{"compound": "Na₂ZnSiSe₄", "space_group": "I4̄", "system": "external pressure of 2 GPa", "method": "PET-OMAD-S+D3(BJ) (machine-learned potential)", "remark": "doubtful: it relaxed to a cell whose proportions differ from the given one's by over 8%", "volume per atom [Å³ per atom]": 21.9}
{"compound": "LiCd₂AlSe₄", "space_group": "I4̄", "method": "LDA", "volume per atom [Å³ per atom]": 24.3}
{"compound": "MgLuPd₄In₂", "space_group": "R3̄m", "system": "-0.75% strain applied along the [0001] axis", "method": "r²SCAN", "volume per atom [Å³ per atom]": 17.6}
{"compound": "Cd₂TaN₃", "space_group": "C2/m", "system": "+2.4% strain applied along the [100] axis", "method": "HSE06", "volume per atom [Å³ per atom]": 12.6}
{"compound": "ordered Sr₂.₅Ca₀.₅Mg₂", "space_group": "P4/mmm", "method": "PET-OMat-S (machine-learned potential)", "volume per atom [Å³ per atom]": 38.9}
{"compound": "Pd₂NiSn₄", "space_group": "R3̄m", "system": "+3% strain applied along the [11̄00] axis", "method": "PBEsol", "volume per atom [Å³ per atom]": 20.0}
{"compound": "Ag₃TeO₃F₃", "space_group": "R3", "method": "r2SCAN+rVV10", "volume per atom [Å³ per atom]": 13.7}
{"compound": "Ba₂Au₂Zn", "space_group": "C2/m", "method": "HSE03", "volume per atom [Å³ per atom]": 31.2}
{"compound": "Zn₄SbP₃I₄", "space_group": "Cm", "method": "PET-OMAD-S+D3(BJ) (machine-learned potential)", "volume per atom [Å³ per atom]": 26.4}
{"compound": "ordered BeHg₃S₂.₅Se₁.₅", "space_group": "P3m1", "method": "PBEsol", "volume per atom [Å³ per atom]": 23.7}
{"compound": "C16H22Br6F2N2Sn", "space_group": "P-1", "method": "HSE06+D3", "volume per atom [Å³ per atom]": 12.6, "experiment": "volume = 12.91 Å³/atom (296 K, diffraction)"}
{"compound": "VCr₇", "space_group": "I4/mmm", "system": "external pressure of 6 GPa", "method": "TM", "volume per atom [Å³ per atom]": 11.2}
{"compound": "ordered Al₀.₅Ga₀.₅", "space_group": "Amm2", "method": "r²SCAN", "volume per atom [Å³ per atom]": 17.5}
{"compound": "MgC₂ (magnesium acetylide)", "space_group": "I4/mmm", "method": "r²SCAN", "volume per atom [Å³ per atom]": 12.1}
{"compound": "V₂CoIn", "space_group": "Immm", "method": "PET-OMat-S (machine-learned potential)", "volume per atom [Å³ per atom]": 14.3}
{"compound": "Cd₃Be₂Te₅", "space_group": "Imm2", "method": "PBEsol", "volume per atom [Å³ per atom]": 28.8}